Computed values

At the DFT-r2SCAN level, Ca2SbTaO6 (R-3) (P = 6 GPa) shows a V/N of 13.1 A^3/atom.
According to rVV10, C12Cl8N4Se2 (C2/m) has a V/N of 17.2 A^3/atom.
At the MACE-MPA-0 (machine-learned potential) level, β-MnO2 (P42/mnm) (-0.75% biaxial strain in the (001) plane) shows a V/N of 9.7 A^3/atom. When unstrained MnO2 (P42/mnm) is measured, the volume is 9.24 Å³/atom (diffraction).
At the PET-OMAD-S (machine-learned potential) level, Nb2PtPd3 (Pmm2) (+1.5% equibiaxial strain in (100)) shows a V/N of 15.6 A^3/atom.
At the mBEEF level, PbSn4S5 (R-3m) (+2.4% [0001] uniaxial strain) shows a V/N of 25.3 A^3/atom.
According to DFT-HSE06, In3CdBi (P21/m) has a V/N of 27.2 A^3/atom.
At the MACE-MPA-0 (machine-learned potential) level, RhAgP2O8 (C2/m) (+1% equibiaxial strain in (001)) shows a V/N of 13.2 A^3/atom.
At the SevenNet-0 (machine-learned potential) level, beta1-Cu3Al (Fm-3m) (+1.5% equibiaxial strain in (110)) shows a V/N of 12.6 A^3/atom.
According to DFT-PBEsol, In6AlAs6P (R3m) (-3% equibiaxial strain in (0001)) has a V/N of 25.9 A^3/atom.
At the HSE06+D3 level, HgI (I4/mmm) (-2% biaxial strain in the (001) plane) shows a V/N of 35.9 A^3/atom. Measurements on unstrained HgI (I4/mmm) find a volume of 34.92 Å³/atom (150 K, diffraction).
According to DFT-r2SCAN, NbMo (Pm-3m) has a V/N of 16.7 A^3/atom.
According to DFT (LDA), MnRh4CuGa2 (P4/mmm) has a V/N of 12.8 A^3/atom.